We ran r²SCAN+D3(BJ)-ATM on the lanthanum yttrium aluminum oxide La2YAl3O9 in P-3m1 (remark: without LO-TO splitting) and found that its maximum zone-center phonon frequency (no LO-TO splitting) is 824 1/cm.

We ran PBE on ordered Ge0.125Si0.875 in P-4m2 (-3% (001) biaxial strain, out-of-plane dimension fixed) (remark: without LO-TO splitting) and found that its maximum zone-center phonon frequency (no LO-TO splitting) is 526 1/cm.

We ran r2SCAN on the indium gallium phosphide In2GaP3 in Imm2 (-1.6% uniaxial deformation along [001]) (remark: without LO-TO splitting) and found that its maximum zone-center phonon frequency (no LO-TO splitting) is 367 1/cm.

We ran rSCAN on TiNF in F-43m (remark: without LO-TO splitting) and found that its maximum zone-center phonon frequency (no LO-TO splitting) is 545 1/cm.

We ran PET-OMat-S (machine-learned potential) on the copper magnesium manganese oxide Cu2MgMn3O8 in R-3m (remark: without LO-TO splitting) and found that its maximum zone-center phonon frequency (no LO-TO splitting) is 570 1/cm.

When GeNiSi in F-43m is calculated with PET-OMat-S (machine-learned potential) (remark: without LO-TO splitting), the maximum zone-center phonon frequency (no LO-TO splitting) is 253 1/cm.

When Li2PNO2 in Cmc21 (+1% biaxial strain in the (010) plane) is calculated with r2SCAN (remark: without LO-TO splitting), the maximum zone-center phonon frequency (no LO-TO splitting) is 1099 1/cm.

When BeCd3S2Se2 in Cmm2 is calculated with MACE-MPA-0+D3(BJ) (machine-learned potential) (remark: without LO-TO splitting), the maximum zone-center phonon frequency (no LO-TO splitting) is 454 1/cm.

We ran PBEsol on GePb4 in R-3m (remark: without LO-TO splitting) and found that its maximum zone-center phonon frequency (no LO-TO splitting) is 161 1/cm.

We ran MACE-MPA-0 (machine-learned potential) on HoOs2Sn2 in I4/mmm (remark: without LO-TO splitting) and found that its maximum zone-center phonon frequency (no LO-TO splitting) is 227 1/cm.

When ordered In0.5Ga0.5N in P3m1 (-1.5% isotropic strain within the (0001) plane) is calculated with GFN1-xTB (tight binding) (remark: without LO-TO splitting), the maximum zone-center phonon frequency (no LO-TO splitting) is 474 1/cm.

We ran PBEsol on NaAsF6 in Fm-3m (remark: without LO-TO splitting) and found that its maximum zone-center phonon frequency (no LO-TO splitting) is 676 1/cm.

When willemite-II Si3N4 in I-43d (+1% uniaxial deformation along [111]) is calculated with PBEsol (remark: without LO-TO splitting), the maximum zone-center phonon frequency (no LO-TO splitting) is 915 1/cm. Experiment gives unstrained Si3N4 (P63/m) a highest zone-centre phonon of 1047 cm⁻¹ (Raman).

We ran PET-OMat-S (machine-learned potential) on Zn2Cd2S3Se in P3m1 (remark: without LO-TO splitting) and found that its maximum zone-center phonon frequency (no LO-TO splitting) is 313 1/cm.

We ran EAM (force field) on B2 FeCo (under an applied pressure of 4.5 GPa) (remark: without LO-TO splitting) and found that its maximum zone-center phonon frequency (no LO-TO splitting) is 302 1/cm.

When the potassium silver fluoride KAgF2 in P-3m1 is calculated with LDA (remark: without LO-TO splitting), the maximum zone-center phonon frequency (no LO-TO splitting) is 307 1/cm.